Within DFT-HSE06, NiGe (P6₃/mmc) is found to have a density of states within about 0.2 eV of the Fermi energy of 0.352 states/eV per atom and a mean magnitude of the group velocity on the Fermi surface of 9.531 10⁵ m/s. ZnAg₂La₄Mg (R-3m) (-0.5% uniaxial strain along [0001]) was studied in DFT-PBEsol, where its density of states within about 0.2 eV of the Fermi energy equals 1.113 states/eV per atom, its strain energy equals 0.154 meV/atom and its uniaxial stress (tension positive) equals -0.365 GPa. In₃Pt₂Nd₃ (P-62m) was studied in DFT-PBEsol (remark: doubtful), where its density of states within about 0.2 eV of the Fermi energy equals 2.255 states/eV per atom. Within DFT-HSE06, PdFeS₂ (P-6m2) (-3% uniaxial strain along [0001]) is found to have a density of states within about 0.2 eV of the Fermi energy of 0.305 states/eV per atom, a spin polarisation in the vicinity of the Fermi level of 37.60 % and a largest local magnetic moment (spin contribution) of 2.653 μB. Within DFT-r2SCAN, MoC₂ (P6/mmm) (on the lattice of MoB2) is found to have a density of states within about 0.2 eV of the Fermi energy of 0.682 states/eV per atom and a mean magnitude of the group velocity on the Fermi surface of 6.116 10⁵ m/s. MgPdPtGe2 (I-4m2) was studied in DFT-HSE06, where its density of states within about 0.2 eV of the Fermi energy equals 0.325 states/eV per atom. Within DFT-PBEsol, Nb7Mo (P4/mmm) (+0.75% biaxial strain in the (110) plane) is found to have a density of states within about 0.2 eV of the Fermi energy of 1.254 states/eV per atom, a strain energy of 1.154 meV/atom and an average in-plane stress (σ_xx + σ_yy)/2 (tensile > 0) of 1.244 GPa. NiTa₃Ge₂Si₂ (Pmm2) was studied in r2SCAN-L, where its density of states within about 0.2 eV of the Fermi energy equals 0.378 states/eV per atom. Within DFT-PBEsol, Mg5Zn3 (Cmmm) (on the lattice of Mg5Au3) is found to have a density of states within about 0.2 eV of the Fermi energy of 0.338 states/eV per atom. UAsSe (P4/nmm) was studied in N12, where its density of states within about 0.2 eV of the Fermi energy equals 1.712 states/eV per atom, its spin polarisation in the vicinity of the Fermi level equals 85.57 % and its largest local magnetic moment (spin contribution) equals 2.325 μB. In experiments on UAsSe (P4/nmm), the ordered moment is 1.36 μB (for U, neutron diffraction). Pt₃Nb (Pm-3m) (+0.75% uniaxial strain along [001]) was studied in DFT-PBEsol, where its density of states within about 0.2 eV of the Fermi energy equals 1.344 states/eV per atom, its mean magnitude of the group velocity on the Fermi surface equals 2.541 10⁵ m/s, its strain energy equals 0.556 meV/atom and its uniaxial stress (tension positive) equals 1.643 GPa. Pt₅Ir₃ (P4/mmm) was studied in WC (remark: doubtful), where its density of states within about 0.2 eV of the Fermi energy equals 1.623 states/eV per atom. Within AM05, Cr₂V₂C₃ (C2/m) is found to have a density of states within about 0.2 eV of the Fermi energy of 0.656 states/eV per atom. La₃S₄ (R-3m) was studied in optPBE-vdW, where its density of states within about 0.2 eV of the Fermi energy equals 0.363 states/eV per atom. Within r2SCAN+rVV10, PdNiPt₂Zr₄ (Pm) (+1.6% biaxial strain in the (001) plane, other dimensions held) is found to have a density of states within about 0.2 eV of the Fermi energy of 0.725 states/eV per atom. Pd₃Sc₂Y (P4/mmm) (+0.8% biaxial strain in the (001) plane) was studied in LAK, where its density of states within about 0.2 eV of the Fermi energy equals 0.589 states/eV per atom. CoIrLaCa (Amm2) was studied in LDA+SOC, where its density of states within about 0.2 eV of the Fermi energy equals 0.853 states/eV per atom, its largest local magnetic moment (spin contribution) equals 0.450 μB and its max. abs. orbital moment on a single atom equals 0.048 μB. TiMoV₂N₄ (P-6m2) was studied in DFT (LDA), where its density of states within about 0.2 eV of the Fermi energy equals 0.578 states/eV per atom. Within PBEsol+SOC, L10 PtCo (P4/mmm) (-1.5% biaxial strain in the (001) plane) is found to have a density of states within about 0.2 eV of the Fermi energy of 1.065 states/eV per atom, a largest local magnetic moment (spin contribution) of 1.753 μB and a max. abs. orbital moment on a single atom of 0.088 μB. When PtCo (P4/mmm) is measured, the ordered moment is 1.7 μB (for Co, on a powder). Co₂FeS₄ (C2/m) was studied in DFT-PBEsol, where its density of states within about 0.2 eV of the Fermi energy equals 0.571 states/eV per atom, its spin polarisation in the vicinity of the Fermi level equals -14.53 %, its arithmetic mean of the Voigt and Reuss shear moduli equals 74.12 GPa, its E_Hill equals 184.6 GPa, its largest local magnetic moment (spin contribution) equals 0.774 μB and its Poisson's ratio (Voigt–Reuss–Hill average) equals 0.245. La3Pd2 (I4/mmm) (on the lattice of La3Cu2) was studied in DFT-PBEsol, where its density of states within about 0.2 eV of the Fermi energy equals 1.076 states/eV per atom. HgPb₂STe₂ (I4/mmm) (at 4.5 GPa) was studied in MS-PBEl, where its density of states within about 0.2 eV of the Fermi energy equals 0.106 states/eV per atom. Within DFT-r2SCAN, ZnMg₅ (Amm2) (+1% biaxial strain in the (100) plane) is found to have a density of states within about 0.2 eV of the Fermi energy of 0.319 states/eV per atom, a strain energy of 1.349 meV/atom and an average in-plane stress (σ_xx + σ_yy)/2 (tensile > 0) of 0.989 GPa. PbPt₇ (Fm-3m) (-2% biaxial strain in the (110) plane) was studied in DFT-PBEsol (remark: doubtful: the average over energy may be far from the value at the Fermi level itself, and can even change the other way), where its density of states within about 0.2 eV of the Fermi energy equals 1.060 states/eV per atom.